| compound | space group | system | theory | remark | result | measured |
|---|---|---|---|---|---|---|
| NbCd3 | Pm-3m | - | PBEsol | - | DOS within ~0.2 eV of EF 0.423 states/eV per atom; average band velocity magnitude at EF 4.772 10⁵ m/s; ħω_p (directional average) 3.922 eV; direction-averaged ρλ 17.77 10⁻¹⁶ Ω m² | - |
| CaGeF6 | Fm-3m | - | PBEsol | - | K0 65 GPa | - |
| Sr2PtRh3 | R-3m | - | HSE06 | - | theoretical band-gap energy 0.0 eV | - |
| TeSeO6 | R-3 | uniaxially strained by +2.4% along [0001] | PBEsol | doubtful | static εr 21 | - |
| BaCo2F6 | P-31m | - | PBEsol | - | theoretical band-gap energy 0.3 eV | - |
| Mg2AsN3 | Cmc21 | - | PBEsol | - | K0 137 GPa | - |
| Ag2CuSbTe4 | I-42m | uniaxially strained by +1% along [100] | PET-OMAD-S (machine-learned potential) | - | minimum optical phonon frequency ω_min at the Γ point (imaginary modes negative) 27.62 cm⁻¹ | - |
| MgZnO2 | R3m | at 4 GPa | LDA | - | average volume per atom 11 A^3/atom | - |
| NaRhTe2 | R-3m | - | PBEsol0 | - | theoretical band-gap energy 1.3 eV | - |
| MgBi2O6 | P42/mnm | +1% uniaxial strain along [001] | r2SCAN | doubtful: the gap is so narrow that the bands may be crossed or inverted | theoretical band-gap energy 0.0 eV | unstrained MgBi2O6 (trirutile, P42/mnm): band gap = 1.66 eV (powder, UV-Vis diffuse reflectance) |
| ZrRhPdAl | F-43m | - | HSE03 | - | theoretical band-gap energy 0.0 eV | - |
| W3Si4 | I4/mmm | - | r2SCAN | - | average volume per atom 14 A^3/atom | - |
| K2GeSnBi2 | P3m1 | - | HSE06 | - | elastic tensor component C44 11.84 GPa; Poisson's ratio (Voigt–Reuss–Hill average) 0.248; polycrystalline longitudinal sound velocity 2.813 km s⁻¹; aggregate shear-wave velocity VS 1.629 km s⁻¹; Debye temperature (elastic) 162.1 K | - |
| LaCu2BiO2S2 | P4mm | at the lattice parameters of LaCu2BiO2Se2 | PBEsol | without LO-TO splitting | highest Γ-point phonon frequency 422 cm⁻¹ | - |
| K3InBr4 | I4/mmm | +3.6% biaxial strain in the (001) plane | LDA | - | average volume per atom 35 A^3/atom | - |
| BaSrIrNiO6 | F-43m | - | TPSS | doubtful | effective mass of electrons 5.30 m0 | - |